Calculated properties

Calculations on TeSe2 [C2] with r²SCAN+rVV10 yield a V/N of 28.8 A^3/atom. With r²SCAN+U, we obtain for double perovskite WZnBa2O6 a V/N of 13.4 A^3/atom. As measured, WZnBa2O6 (Fm-3m) has a volume of 13.37 Å³/atom (diffraction). Calculations on CsSnSe3 [P-1] with r²SCAN+rVV10 yield a V/N of 33.8 A^3/atom. Calculations on RuYCaSrO6 [P2_1] with DFT (r2SCAN) yield a V/N of 13.2 A^3/atom. With DFT (r2SCAN), we obtain for AuCu3-type Pd3Pu a V/N of 17.7 A^3/atom. As measured, it has a volume of 17.17 Å³/atom (diffraction). Calculations on Ga2InAu2 [P-3m1] with r²SCAN+rVV10 yield a V/N of 20.2 A^3/atom. Calculations on D022 Ga3Ta with DFT (r2SCAN) yield a V/N of 15.6 A^3/atom. As measured, Ga3Ta (I4/mmm) has a volume of 16.05 Å³/atom (diffraction). Calculations on Ba2ErSbO6 [Fm-3m] with r²SCAN0 yield a V/N of 14.5 A^3/atom. Measurements on Ba2ErSbO6 (Fm-3m) find a volume of 14.80 Å³/atom (diffraction). Calculations on La4Bi3Se [P2/c] with r²SCAN+rVV10 yield a V/N of 34.3 A^3/atom. With DFT (r2SCAN), we obtain for InCdNa2 [Pmma] a V/N of 24.0 A^3/atom. With DFT (r2SCAN), we obtain for Hf3Si2 [P4/mbm] a V/N of 17.9 A^3/atom. With r²SCAN+rVV10, we obtain for In3Ru [P4_2/mnm] a V/N of 22.2 A^3/atom.